DFT results

We ran PBEsol on Nb3Sr2NaO10 (P4/mmm, #123) and found that its m_e* is 0.40 mₑ.

We ran r2SCAN on InAuAt4 (I-4, #82) (with the lattice vectors of AgInAt4) and found that its computed band gap is 1.2 eV.

When Heusler GaRu2Nb (with the lattice vectors of NbRu2Al) is calculated with r²SCAN-L, the computed band gap is 0.0 eV.

When fcc palladium (under biaxial strain of -0.8% in the (110) plane) is calculated with PBEsol, the computed band gap is 0.0 eV. When unstrained Pd (Fm-3m) is measured, the band gap is 0 eV (a metal, no gap).

We ran EAM (force field) on MoNiAl2 (Fm-3m) (+3% biaxial strain in the (001) plane, other dimensions held) and found that its E_strain is 12.96 meV atom⁻¹ and its half-trace of the in-plane stress tensor (compression negative) is 4.210 GPa.

When Ag3SbS2Te2 (C2, #5) is calculated with HSE06, the computed lowest direct band-gap energy E_dir is 0.709 eV.

When Zn6SeTe5 (P3m1) is calculated with PBEsol, the V/N is 27 Å³/atom.

When ordered Sn0.4Si0.1Ge0.5 (Imm2, #44) is calculated with r2SCAN, the distance from silicon to the furthest atom in its first coordination sphere is 2.486 Å.

We ran HSE06 on ordered Hf0.5Zr0.5Ag5 (I4/mmm, #139) and found that its density of states within about 0.4 eV of the Fermi energy is 0.459 states/eV per atom and its formation energy referenced to the P4/mmm phases of ZrAg5 and HfAg5 is -0.733 meV atom⁻¹.

When Pb6S5Se (C2/m, #12) is calculated with AM05 (remark: doubtful: it includes the strain energy of another functional's geometry), the E_form is -0.5 eV per atom.

We ran r2SCAN on InAlGaB2N5 (Cm, #8) (under biaxial strain of -0.8% in the (001) plane) and found that its lowest optical phonon frequency at Γ (imaginary shown as negative) is 117.0 cm^-1, its relative permittivity ε_r (electronic contribution, averaged over directions) is 5.476 and its directionally averaged long-wavelength refractive index is 2.340.

We ran PET-OMat-S (machine-learned potential) on Ga2CuPdHf (I-4m2, #119) (remark: doubtful: the cell is unstable against strain in DFT) and found that its C11 is 101.2 GPa, its C12 is 160.6 GPa, its C13 is 105.7 GPa, its C33 is 173.2 GPa and its C44 is 42.68 GPa.

We ran PBEsol on Ta3C2S (P63/mmc) and found that its density of states within about 0.4 eV of the Fermi energy is 0.330 states/eV per atom, its shear modulus (VRH average) is 159.1 GPa, its VRH Young's modulus is 400.1 GPa, its C11 is 468.4 GPa, its C12 is 169.0 GPa and its C13 is 200.2 GPa.

When ordered Al0.2Sc0.4In0.4N (Imm2, #44) is calculated with PBEsol (remark: without LO-TO splitting), the highest optical phonon frequency at Γ is 653 cm^-1.

When RuIrW2 (P4/mmm, #123) is calculated with BEEF-vdW, the V/N is 15 Å³/atom.

We ran r2SCAN on potassium hexafluorotantalate(V) (KTaF6) (Fm-3m, #225) (with the lattice vectors of RbTaF6) and found that its average nearest-neighbor distance ⟨d_NN⟩ is 2.023 Å.

When 2H-tungsten(IV) selenide (P6_3/mmc, #194) (under biaxial strain of +3% in the (0001) plane) is calculated with rVV10, the V/N is 23 Å³/atom. In the lab, unstrained WSe2 (P63/mmc) shows a volume of 20.15 Å³/atom (diffraction).

When GaAgSrGe2 (I-4m2, #119) is calculated with HSE06, the lowest optical phonon frequency at Γ (imaginary shown as negative) is -54.46 cm^-1.

We ran PBEsol+SOC on ordered Ba0.5Sr0.5AgP (P-3m1, #164) (remark: doubtful: the gap is so narrow that the bands may be crossed or inverted) and found that its computed lowest direct band-gap energy E_dir is 0.349 eV.

We ran PBEsol on AlAuSr2 (R3m, #160) and found that its bulk modulus is 22 GPa.

When Sn4S5Se3 (Pm) is calculated with HSE06+D3(BJ), the V/N is 23 Å³/atom.

When CuHfSi2 (P4/nmm, #129) (under biaxial strain of -2.4% in the (001) plane) is calculated with PET-OMat-S (machine-learned potential), the lowest optical phonon frequency at Γ (imaginary shown as negative) is 99.65 cm^-1.

We ran PBEsol on Zr2Y3N4 (P-3m1, #164) and found that its V/N is 15 Å³/atom.

When MnAlPb (I4mm) is calculated with WC, the computed band gap is 0.0 eV.